DFT results

zincblende BSb
functional: DFT (PBEsol)
average high-frequency dielectric constant: 11.37
long-wavelength index of refraction (isotropic average): 3.371
linear birefringence (e-ray index minus o-ray index): 0.000

rhombohedral FeAlO3 (R32, No. 155), at 6 GPa
functional: rigid-ion Morse (force field)
average volume per atom: 9 Å³ per atom
experiment: FeAlO3 (Pna21) at ambient pressure: volume 9.85 Å³/atom (298 K, diffraction)

Ta4MoC5 (R-3m), -0.75% biaxial strain in the (10-10) plane
functional: DFT (PBEsol)
out-of-plane strain ε_⊥ for the (10-10) orientation: 0.517 %

orthorhombic Pt7FeNi8 (Fmmm, No. 69), on the lattice of Mn7FeNi8
functional: DFT (LDA)
electronic DOS in a window of about ±0.4 eV centered on the Fermi energy: 1.444 states/eV per atom
spin polarization ratio near the Fermi energy: -15.00 %
largest local magnetic moment (spin contribution): 2.843 Bohr magnetons

hexagonal WHfSe2Te2 (P-6m2, No. 187), +2% uniaxial strain along [11-20]
functional: rVV10
electronic DOS in a window of about ±0.2 eV centered on the Fermi energy: 0.338 states/eV per atom

orthorhombic BaPbHf2O6 (Pmm2, No. 25)
functional: hybrid DFT (HSE06)
calculated direct gap E_g,dir: 4.979 eV

rhombohedral Sn4S5Se3 (R3m, No. 160), -2.25% uniaxial strain along [1-100], other dimensions held
functional: DFT (LDA)
remark: doubtful: the gap is so narrow that the bands may be inverted
directionally averaged hole effective mass (harmonic mean): 0.608 m_e

monoclinic Fe3Co5 (Pm, No. 6)
functional: DFT (PBEsol)
length of lattice vector a: 4.013 Å
b-axis length: 2.718 Å
lattice constant c: 7.907 Å
mass per unit volume: 8.916 g/cm^3
average distance from each atom to its closest neighbor: 2.396 Å
conventional unit cell angle β: 93.56 deg

Zr2TiSiO8 (Cmm2)
functional: DFT (r2SCAN)
directionally averaged hole effective mass (harmonic mean): 2.335 m_e

tetragonal ZrTi3Nb2N6 (P4/mmm, No. 123)
functional: DFT (PBEsol)
average volume per atom: 10 Å³ per atom

SrPbAsI (Pmm2), at 0.5 GPa
functional: DFT (LDA)
average volume per atom: 42 Å³ per atom

tetragonal Cs2PbSnBr6 (P4/mmm, No. 123), +1.2% biaxial strain in the (110) plane
functional: PBE0
calculated band gap E_g: 2.5 eV

MnP-type NiSi, -0.8% biaxial strain in the (001) plane
functional: DFT (PBEsol)
average volume per atom: 12 Å³ per atom
experiment: unstrained NiSi (Pnma): volume 12.15 Å³/atom (diffraction)

rhombohedral Fe4Pt (R-3m, No. 166)
functional: MACE-MPA-0 (machine-learned potential)
average volume per atom: 13 Å³ per atom

orthorhombic CoAl7 (Pmmm, No. 47), +1.5% biaxial strain in the (001) plane, other dimensions held
functional: DFT (r2SCAN)
electronic DOS in a window of about ±0.2 eV centered on the Fermi energy: 0.338 states/eV per atom

cubic IrAl2 (Fm-3m, No. 225)
functional: WC
ΔE_f: -0.7 eV per atom